We ran PET-OMat-S (machine-learned potential) on tetragonal Co2LuNi (space group P4/mmm) and found that its bulk elastic modulus is 125 GPa. We ran rev-vdW-DF2 on hexagonal molybdenum disulphide (MoS2) (space group P6_3mc) and found that its mean atomic volume is 17 Å³ per atom. As measured, MoS2 (R3m) has a volume of 17.61 Å³/atom (diffraction). We ran DFT (r2SCAN) on orthorhombic HfMo2Si2Zr (space group Pmn2_1) and found that its E_form is -0.8 eV per atom. When monoclinic SSe3W2 (space group Cm) is calculated with r2SCAN+D3(BJ), the computed VBM–CBM gap is 1.1 eV. We ran PET-OMat-S (machine-learned potential) on hexagonal CoGe2Ir3 (space group P-6m2) (remark: without LO-TO splitting) and found that its highest-frequency Γ mode without LO–TO splitting is 266 cm⁻¹. We ran hybrid DFT (HSE06) on orthorhombic GaLiSe4Sn (space group Aem2) and found that its total-energy difference E − E(ordered I-4) is 49.62 meV per atom. We ran WC on hexagonal neptunium triiodide (NpI3) (space group P6_3/m) (remark: not the ground state) and found that its total magnetic moment per atom is 1.0 μ_B/atom. When YPS (space group Pnma) is calculated with DFT (PBEsol), the bulk elastic modulus is 96 GPa. We ran DFT (PBEsol) on Pb6Si3C (space group I-4m2) and found that its E_form is 0.5 eV per atom. We ran hybrid DFT (HSE06) on tetragonal AlCu5Zn2 (space group I4/mmm) and found that its E_form is -0.1 eV per atom. We ran vdW-DF2 on trigonal In3Pd2 (space group P-3m1) and found that its density of states within about 0.2 eV of the Fermi energy is 0.318 states/eV per atom. We ran hybrid DFT (HSE06) on tetragonal Ba3N2OZn (space group P4/mmm) and found that its mean atomic volume is 22 Å³ per atom. When hexagonal Bi2CaHfO6 (space group P-6m2) is calculated with DFT (PBEsol), the median energy of optical excitations is 5.276 eV. When Ga2TeS (space group P-3m1) (-1.6% uniaxial strain along [1-100]) is calculated with r2SCAN+D3(BJ), the mean atomic volume is 26 Å³ per atom. When monoclinic Ag5Zn3 (space group P2/m) is calculated with DFT (r2SCAN), the bulk elastic modulus is 104 GPa. We ran r2SCAN-L on monoclinic zirconium triselenide (ZrSe3) (space group P2_1/m) and found that its median energy of optical excitations is 3.992 eV. We ran DFT (r2SCAN) on C2Cl4N3As (space group Cmcm) (on the lattice of C2Cl4N3P) and found that its computed min. direct gap is 3.279 eV. When Mo3S4Se2 (space group P3m1) is calculated with HSE06+D3(BJ) (remark: doubtful: it includes the strain energy of another functional's geometry), the E_form is -0.9 eV per atom. We ran DFT (r2SCAN) on cubic CaLi (space group Pm-3m) and found that its mean atomic volume is 32 Å³ per atom. When monoclinic Co3Ni8 (space group C2/m) is calculated with SevenNet-l3i5 (machine-learned potential), the bulk elastic modulus is 228 GPa. We ran DFT (PBEsol) on monoclinic Co4Rh4W (space group Cm) and found that its mean atomic volume is 12 Å³ per atom. We ran DFT-LDA on tetragonal Al2As3NSb2 (space group P-4m2) and found that its E_form is 0.0 eV per atom. When tetragonal AuMg2Ni8Zn (space group P-4m2) is calculated with DFT (r2SCAN), the density of states within about 0.4 eV of the Fermi energy is 0.912 states/eV per atom. When tetragonal NiPt2Sn (space group P4/mmm) is calculated with GAM, the elastic modulus C13 is 130.4 GPa, the elastic modulus C33 is 243.4 GPa, the elastic modulus C44 is 112.0 GPa, the Poisson's ratio (Voigt–Reuss–Hill average) is 0.275, the longitudinal sound speed in the polycrystalline material is 4.345 km s⁻¹ and the shear sound speed (polycrystalline) is 2.421 km s⁻¹. When L12 uranium trialuminide is calculated with DFT (r2SCAN) (remark: not the ground state), the mean atomic volume is 20 Å³ per atom. Experimentally, it has a volume of 19.23 Å³/atom (diffraction). When rhombohedral CSi8Sn (space group R3m) is calculated with DFT (PBEsol), the mean atomic volume is 19 Å³ per atom. When tetragonal GaHg2LiTe4 (space group I-4) is calculated with DFT (PBEsol), the E_form is -0.4 eV per atom. We ran PBEsol+SOC on C15b MgNi4Y and found that its density of states within about 0.2 eV of the Fermi energy is 0.866 states/eV per atom. When rhombohedral Al2O6SnZn (space group R3) is calculated with hybrid DFT (HSE06), the computed min. direct gap is 4.627 eV and the median energy of optical excitations is 12.98 eV. When MnAuZn6 (space group P4/mmm) (spins ferromagnetic) is calculated with DFT (PBEsol), the lattice constant a is 3.917 Å, the lattice constant c is 7.253 Å, the crystal density is 9.614 g/cm^3 and the nearest-neighbor distance averaged over all atoms is 2.643 Å. We ran DFT (r2SCAN) on orthorhombic B6CrNb4 (space group Cmmm) and found that its E_form is -0.7 eV per atom. We ran DFT (r2SCAN) on orthorhombic GaY (space group Cmcm) and found that its bulk elastic modulus is 72 GPa.